Simulation summary

orthorhombic ordered In0.4Ga0.4Al0.2Sb (Imm2), -3% equibiaxial strain in (001)
functional: DFT (PBE)
longest Al–X distance (X = first-shell neighbor): 2.679 Å
strain perpendicular to the (001) plane: 2.793 %

monoclinic PtNi3Ge2Si2 (Pm), +3.6% equibiaxial strain in (100)
functional: DFT-LDA
N(E) within ~0.2 eV of EF: 0.376 states/eV per atom

cubic ZrSi (Fm-3m), in the ZrAs lattice
functional: PW91
remark: without LO-TO splitting
top zone-centre optical mode: 320 cm-1

orthorhombic YLuAl2O6 (Pmma)
functional: SevenNet-0 (machine-learned potential)
average volume per atom: 10.3 Å3/atom

tetragonal Co2NiSi6 (I4/mmm), +2.4% biaxial (001) strain at constant perpendicular cell length
functional: DFT-LDA
N(E) within ~0.2 eV of EF: 0.287 states/eV per atom

stishovite (SiO2) (P42/mnm)
functional: PBE0@PBE
calculated band gap: 8.26 eV
experiment: optical gap 8.75 eV (single crystal, 290 K, optical absorption threshold)

monoclinic YSc3AlN5 (Cm)
functional: PET-OMAD-S (machine-learned potential)
remark: without LO-TO splitting
top zone-centre optical mode: 659 cm-1

cubic Fe (Fm-3m)
functional: MACE-MPA-0 (machine-learned potential)
compression modulus: 64 GPa
experiment: Fe (Im-3m): bulk modulus 168 GPa (293 K)

rhombohedral LaNbC2 (R-3m), in the YNbC2 lattice
functional: LDA+U
density of states at the Fermi level: 0.177 states/eV per atom
Fermi-surface average of vF: 4.818 10⁵ m/s

layered Li2MnO3 (C2/m), -1.5% biaxial strain in the (001) plane
functional: DFT-LDA
average volume per atom: 7.6 Å3/atom
experiment: unstrained Li2MnO3 (C2/m): volume 8.24 Å³/atom (diffraction)

HgZnS2 (P3m1), -3% uniaxial strain along [11-20]
functional: Stillinger-Weber (force field)
remark: without LO-TO splitting
top zone-centre optical mode: 453 cm-1

tetragonal Ni2NH (P-4m2)
functional: DFT (PBE)
remark: doubtful: it includes the strain energy of another functional's geometry
formation enthalpy: 0.19 eV per atom

orthorhombic B2NP (Pmm2), pressurized to 1 GPa
functional: GFN1-xTB (tight binding)
average volume per atom: 11.9 Å3/atom

monoclinic InAlO3 (Cm), -1% equibiaxial strain in (001)
functional: DFT-LDA
average volume per atom: 10.6 Å3/atom

zinc-blende GaN (F-43m)
functional: WC
calculated lowest direct band-gap energy E_dir: 1.700 eV
experiment: band gap 3.23 eV (cubic, 300 K)

rhombohedral Cs2LiInCl6 (R-3m)
functional: DFT (PBE)
electron effective mass m*: 0.74 m0

rock-salt LiCl (Fm-3m), [111] axis strained by +2%, remaining dimensions unchanged
functional: GW (G0W0@LDA)
calculated lowest direct band-gap energy E_dir: 8.826 eV
experiment: unstrained LiCl (Fm-3m): band gap 9.4 eV

h-BN (P63/mmc), +1% biaxial strain in the (0001) plane
functional: DFT-LDA
energy relative to the unstrained structure: 5.869 meV per atom
average in-plane normal stress (+ tensile, − compressive): 10.93 GPa

monoclinic Sc2TiSiO7 (Cm), -1.2% equibiaxial strain in (001)
functional: DFT (PBEsol)
calculated lowest direct band-gap energy E_dir: 4.016 eV

AlB2-type ZrB2 (P6/mmm)
functional: DFT (PBE)
N(E) within ~0.2 eV of EF: 0.099 states/eV per atom
direction-averaged Drude plasma frequency: 4.381 eV
in-plane Drude plasma frequency: 4.451 eV
free-carrier plasma energy in the c direction: 4.237 eV
mean ρ0 × λ over crystal directions: 23.18 10⁻¹⁶ Ω m²
(ρλ)_ab: 22.37 10⁻¹⁶ Ω m²

rhombohedral FePSe3 (R-3)
functional: rev-vdW-DF2
remark: doubtful: it relaxed to a cell whose proportions differ from the given one's by over 8%
formation enthalpy: -0.17 eV per atom

MgAg2 (Cmcm), at 4 GPa
functional: WC
remark: doubtful: it relaxed to a cell whose proportions differ from the given one's by over 8%
lowest zone-center optical phonon frequency (negative if imaginary): 37.39 cm-1

monoclinic ordered Hf0.125Ti0.875Si (Pm)
functional: DFT (r2SCAN)
N(E) within ~0.4 eV of EF: 0.361 states/eV per atom

monoclinic HfPtSe4 (P2/m), +1% equibiaxial strain in (100)
functional: r²SCAN+D3(BJ)
energy relative to the unstrained structure: 1.829 meV per atom
average in-plane normal stress (+ tensile, − compressive): 1.247 GPa